Task: estimate the r2SCAN result for Co7 Pd1 (P-6m2, hexagonal).
Answer: a-axis lattice constant 5.064 Å, c 4.066 Å, calculated density 9.543 g/cc and average nearest-neighbor distance ⟨d_NN⟩ 2.475 Å

Task: estimate the r2SCAN result for Au4 Ge1 Sb2 Sn1 (Cmmm, orthorhombic) (remark: doubtful).
Answer: total-energy difference E − E(ordered P2/m) -3.124 meV atom⁻¹

Q: What does MS0 give for C2 Fe1 Mn5 (Pmn21, orthorhombic)?
A: The DOS near E_F (about ±0.4 eV) is 1.053 states/eV per atom.

Q: What does PBEsol give for Al1 Bi5 Y4 (I4/m, tetragonal)?
A: The E_form is -0.63 eV/atom.

Experimentally, YNbO4 (monoclinic fergusonite, C2/c) at ambient pressure has a band gap of 4.55 eV (powder, UV-vis diffuse reflectance).
Task: estimate the HSE06 result for tetragonal YNbO4 (I41/a) (at 1.5 GPa).
Answer: calculated smallest valence-to-conduction band gap at the same k-point 5.755 eV

Q: What does revM11 give for Au1 S3 Sr1 Y1 (Cmcm, orthorhombic)?
A: The calculated band-gap energy is 7.39 eV.

Task: estimate the HSE06 result for As1 Au1 Sr1 (P-6m2, hexagonal) (biaxially strained by +2.4% in the (0001) plane).
Answer: calculated band-gap energy 0.00 eV

Q: What does DSH give for Ga2 O6 Sn1 Zn1 (R3, rhombohedral) (uniaxial [11-20] strain of +2%)?
A: The calculated band-gap energy is 4.66 eV.

Q: What does PET-OMat-S (machine-learned potential) give for Au2 Sn1 Sr1 Zn1 (F222, orthorhombic) (F222 site ordering)?
A: The speed of sound (shear waves, polycrystal) is 1.131 km s⁻¹ and the θ_D^el is 132.3 K.

Task: estimate the HSEsol result for KRbSe2O8F2 (P1) (-3% biaxial strain in the (010) plane).
Answer: calculated smallest valence-to-conduction band gap at the same k-point 5.212 eV

Q: What does PBEsol+SOC give for Co1 F6 In1 (R-3, rhombohedral)?
A: The magnetic moment is 0.50 Bohr magnetons per atom.

Task: estimate the RPA@r2SCAN result for CaLa2GeO6 (R-3).
Answer: E_form -3.09 eV/atom

Q: What does PBEsol give for Se6 Sr1 Zn5 (C2/m, monoclinic)?
A: The calculated band-gap energy is 0.78 eV.

Q: What does r2SCAN give for O8 Sb2 Sr3 (R-3m, rhombohedral) (biaxially strained by +1% in the (0001) plane)?
A: The volume per atom is 16.1 Å^3/atom.

Q: What does PET-OMat-S (machine-learned potential) give for S8 Sn1 Ti1 Zr2 (P-3m1, trigonal) (remark: doubtful: it includes the strain energy of another functional's geometry)?
A: The E_form is -1.17 eV/atom.

Q: What does PBEsol give for As1 In1 Se1 Zn1 (R3m, rhombohedral) (biaxially strained by +1.5% in the (0001) plane) (remark: doubtful: the gap is so narrow that the bands may be crossed or inverted)?
A: The calculated band-gap energy is 0.08 eV.

Task: estimate the PBEsol result for As2 Ba1 Hf1 O8 (P-3m1, trigonal) (lattice fixed to that of BaHfP2O8).
Answer: median energy of optical transitions 9.548 eV

Q: What does PET-OMat-S (machine-learned potential) give for Fe3 Pt1 (Immm, orthorhombic)?
A: The Hill-averaged shear modulus G_H is 57.74 GPa, the Hill-averaged Young's modulus is 154.8 GPa, the Poisson's ratio ν_H in the Hill approximation is 0.340, the longitudinal wave velocity of the polycrystalline aggregate is 4.533 km s⁻¹, the speed of sound (shear waves, polycrystal) is 2.231 km s⁻¹ and the θ_D^el is 317.4 K.

Task: estimate the AM05 result for TiRh2Al5 (Cm) (remark: doubtful: it includes the strain energy of another functional's geometry).
Answer: E_form -0.51 eV/atom

Q: What does AM05 give for As3 In4 N1 (Pmm2, orthorhombic) (+1.5% (001) biaxial strain, out-of-plane dimension fixed)?
A: The calculated band-gap energy is 0.00 eV.

Q: What does BEEF-vdW give for Nb5Cd (Cmmm)?
A: The volume per atom is 18.6 Å^3/atom.

Q: What does WC give for C2 V2 Zr1 (Immm, orthorhombic)?
A: The E_form is -0.73 eV/atom.

Task: estimate the PBEsol+DMFT result for Fe6GaTl (P4/mmm).
Answer: calculated band-gap energy 0.00 eV

Q: What does PBEsol give for Bi1 O6 Pb2 Ta1 (I4/m, tetragonal)?
A: The reciprocal of the direction-averaged inverse hole effective mass is 0.445 m₀.